Simulation summary

According to PBE+U, V3CoBaO10 (P-1, triclinic) has an atomic volume of 14.0 A^3/atom.
According to RPBE, NbTaC (P3m1, trigonal) ((10-10) plane strained biaxially by +1.5%) has an atomic volume of 14.5 A^3/atom.
According to r2SCAN, ZrTi2O6 (Immm, orthorhombic) has a theoretical band-gap energy of 1.87 eV.
According to r2SCAN+rVV10, Ni2P2S3Se3 (R3, rhombohedral) has a lattice constant a of 5.974 Å, a lattice parameter c of 19.33 Å, a D_calc of 4.273 g/cm³ and a mean nearest-neighbour distance of 2.182 Å.
At the PBEsol level, Al8Cu3Ti (C222, orthorhombic) shows a lattice constant a of 5.040 Å, a unit-cell edge length b of 8.880 Å, a lattice parameter c of 8.316 Å, a D_calc of 4.054 g/cm³ and a mean nearest-neighbour distance of 2.554 Å.
According to r2SCAN, a sheet of SnS (tin monosulfide) (in the SnSe lattice) (remark: doubtful: it relaxed to a cell whose proportions differ from the given one's by over 8%) has an ionization potential (IP) of 5.19 eV.
At the LDA level, VWS2Se2 (P-6m2, hexagonal) (in the WMoS2Se2 lattice) (remark: doubtful: the smearing may have much effect on the result) shows a magnetization M of 0.00 Bohr magnetons per atom.
According to GFN1-xTB (tight binding), ReMo2ZrS8 (P3m1, trigonal) ((0001) biaxial strain, ε∥ = +2.4%, ε⊥ = 0) (remark: doubtful: it relaxed to a cell whose proportions differ from the given one's by over 8%) has a N(E) within ~0.4 eV of EF of 0.276 states/eV per atom, an energy difference ΔE with respect to the unstrained lattice of 12.17 meV per atom and an average in-plane normal stress (+ tensile, − compressive) of 4.234 GPa.
According to PBEsol, Cr (chromium) (Im-3m, cubic) has a N(E) within ~0.2 eV of EF of 0.687 states/eV per atom, an avg. Fermi velocity vF of 5.375 10⁵ m/s, an intraband plasma frequency ωp (isotropic average) of 7.286 eV and a (ρλ)_avg over directions of 5.773 10⁻¹⁶ Ω m².
According to GFN1-xTB (tight binding), WS3 (tungsten trisulfide) (P4/nmm, tetragonal) (at 4 GPa) has an atomic volume of 24.8 A^3/atom.
At the PBEsol level, Ta3NaO8 (Pmmn, orthorhombic) (-2.4% uniaxial deformation along [010]) (remark: doubtful) shows a hole conductivity effective mass (directional harmonic mean) of 2.659 m₀.
According to LDA, VTiGe4 (F222, orthorhombic) has a N(E) within ~0.2 eV of EF of 0.409 states/eV per atom.
According to rev-vdW-DF2, MnCl2 (manganese chloride) (C2/m, monoclinic) ((001) plane strained biaxially by -1%) has a magnetization M of 0.00 Bohr magnetons per atom.
At the PBE+D3(BJ) level, SrK2H2Br2 (P4/mmm, tetragonal) shows an effective mass of electrons of 0.75 m₀.
According to r2SCAN, CuNaH2S2 (Pccm, orthorhombic) ((010) biaxial strain, ε∥ = +1%, ε⊥ = 0) has a mean nearest-neighbour distance of 1.764 Å, a shortest S–neighbor distance in the first coordination shell of 1.352 Å and a distance from S to its farthest first-shell neighbor of 1.352 Å.
According to MACE-MPA-0 (machine-learned potential), Ru3Pd2Ge2Si3 (Cmmm) (at 1.5 GPa) has an atomic volume of 13.6 A^3/atom.
At the PBE level, a sheet of ZnCl2 (zinc chloride) shows an ionization potential (IP) of 7.87 eV.
According to PBE, Ge5SiN8 (F-43m, cubic) ((001) plane strained biaxially by -1%) has an atomic volume of 9.8 A^3/atom.
According to PBE, AlSbO4 (aluminum antimonate) (P3121, trigonal) (at 3 GPa) has a relative volume change of -11.14 %.
According to PBE, Y2ScInN4 (R3m) (remark: doubtful: it includes the strain energy of another functional's geometry) has a formation energy from the elements of -1.22 eV per atom.
According to PET-OMat-S (machine-learned potential), cubic Laves phase LaAl2 (Fd-3m) has an atomic volume of 22.6 A^3/atom.
According to MACE-MPA-0+D3(BJ) (machine-learned potential), AlGa3In2N6 (Cm, monoclinic) has a G_VRH of 82.17 GPa, a Young's modulus (Voigt–Reuss–Hill average) of 209.2 GPa, a Hill-averaged Poisson ratio of 0.273, an empirically estimated Vickers hardness of 12.41 GPa, a longitudinal sound speed in the polycrystalline material of 6.566 km/s and a polycrystalline shear wave velocity of 3.671 km/s.
When Pb2MgTeO6 (Fm-3m) is measured, the volume is 12.72 Å³/atom (diffraction). At the MACE-MPA-0 (machine-learned potential) level, cubic Pb2MgTeO6 shows an atomic volume of 13.2 A^3/atom.
At the LDA level, In2Al3As5 (R3m) shows an atomic volume of 24.4 A^3/atom.